Within DFT-PBEsol, HfRh$_{3}$ (space group Pm-3m) is found to have a density of electronic states g(E) within roughly 0.2 eV on either side of the Fermi level of 0.856 states/eV per atom, an average v$_{F}$ of 4.394 10⁵ m/s and a melting temperature of 2304 K. As measured, it has a melting point of 2278 K (quoted from Okamoto's review of the experimental Hf-Rh phase diagram).